First-principles data

Within r2SCAN+rVV10, the (01-15) surface of Ba2CaB6O12 in R-3 is found to have an ionization potential of 5.88 eV. Cs4CdZnO4 in No. 18 was studied in a learned potential, on a structure that the potential relaxed and DFT didn't, where its MLIP-relaxed volume (no DFT relaxation) equals 22.32 Å³ per atom, its energy of formation ΔE_f from a machine-learned interatomic potential at the geometry optimized with that potential rather than DFT equals -1.386 eV atom⁻¹ and its machine-learned force field energy above the hull of competing phases (MLFF-optimised geometry, not optimised by DFT) equals 24 meV/atom. Within r2SCAN+rVV10, Gd2SnI2 in P-3m1 is found to have a calculated density of 6.34 g/cm3, an E_hull (compound itself excluded from the hull) of -18 meV/atom and a cohesion energy of 4.27 eV atom⁻¹. Within PySCF (B3LYP, small basis), HF assisted by trifluoroacetic acid at T = 265 °C and P = 15000 Pa (remark: the pressure is the additive's, beside 1,000 Pa of HF) is found to have an additive-assisted fraction of the nitride etch rate of 0.84, a saddle point energy for additive-assisted oxide etching of 0.11 eV, a log10 of the nitride etch rate in nm/min of -1.25 and a log₁₀ of the nitride selectivity S_nitride of 2.49. NiInAsO6 in P-31c was studied in r2SCAN+rVV10, where its atomic volume equals 10.2 Å³ per atom. Within DFT-PBEsol, MgHg2 in I4/mmm is found to have a calculated band gap of 0.00 eV. In the lab, MgHg2 (I4/mmm) shows a band gap of 0 eV (tI6 (MoSi2), a metal, no gap). Within DFT (r2SCAN), MgIrGa3 in No. 221 is found to have a magnetic moment per atom of 0.00 μB per atom. Li2MgO2 in No. 164 was studied in DFT (r2SCAN), where its E_ST (hole) equals 0.44 eV and its depth of the hole polaron level equals 1.45 eV. Within r2SCAN+rVV10, Ra(OH)2 in No. 5 is found to have an atomic volume of 14.4 Å³ per atom. Within r2SCAN+rVV10, Li2MgS2 in No. 164 is found to have a magnetic moment per atom of 0.00 μB per atom. Within DFT (r2SCAN), Tb2Co2Al in No. 71 is found to have an atomic volume of 18.8 Å³ per atom. Within r2SCAN+rVV10, α-CdCrO4 is found to have an atomic volume of 14.0 Å³ per atom. As measured, CdCrO4 (Cmcm) has a volume of 14.29 Å³/atom (diffraction). Within DFT (r2SCAN), Si: the Si(001) surface with 1 Br, 1 P and 1 Si added, structure 67123c is found to have an E − E_start of -1.48 eV. Within r2SCAN+rVV10, HfSiS in No. 129 is found to have an atomic volume of 16.5 Å³ per atom. Experimentally, HfSiS (P4/nmm) has a volume of 16.52 Å³/atom (diffraction). TlCuWS4 in No. 82 was studied in r2SCAN+rVV10, where its atomic volume equals 23.8 Å³ per atom. Within our DFT code (PBE), the Σ5(100) twist boundary in nickel with segregated tantalum is found to have a GB energy of 0.804 J m-2, an average segregation energy of -0.582 eV per solute, a grain boundary embrittling potency of -0.333 eV per solute and a segregation energy of the most weakly bound solute of -0.582 eV.